DFT results

1. SnSe (space group P-43m), no spin: DFT (r2SCAN) theoretical least direct gap 0.37 eV [measured: SnSe (orthorhombic layered Pmcn, Pnma): smallest direct gap 1.05 eV (300 K, polarised white-light reflection/transmission)]
2. pyrite-type palladium disulfide: DFT (r2SCAN) density 5.44 g/cm³, energy above competing phases 75 meV/atom, cohesive energy 3.61 eV/atom, states at Fermi level 0.61 per eV per atom [measured: PdS2 (Pbca): density 4.75 g/cm³]
3. C$_{18}$H$_5$ (space group P2/m, monoclinic), carriers: holes: hybrid DFT (HSE06) hole mass in HSE06, in the lightest direction 0.11 mₑ, density-of-states mass of the holes in HSE06 0.92 mₑ, assured density-of-states mass of the holes in HSE06 0.92 mₑ, complexity factor of the holes in HSE06 5.0, assured complexity factor of the holes in HSE06 5.0, least vertical distance from the holes' band to the next, near its edge, in HSE06 0.28 eV
4. KYTe$_4$ (space group P4/nbm, tetragonal): hybrid DFT (HSE06) theoretical band gap 0.66 eV
5. CsRbTi$_4$V$_6$O$_{24}$ (space group R$\bar{3}$, rhombohedral): r²SCAN+U shear modulus 42 GPa, Young's modulus 99 GPa
6. PdSnSe4 (space group P2/c): HSE06+D3 theoretical least direct gap 0.57 eV, density 6.78 g/cm³, energy above competing phases 27 meV/atom
7. BaBe8As2P4 (space group Immm): r²SCAN+rVV10 shear modulus 65 GPa, Young's modulus 154 GPa
8. PtBe$_4$Al (space group P6$_3$mc, hexagonal): DFT (r2SCAN) energy of formation -0.44 eV per atom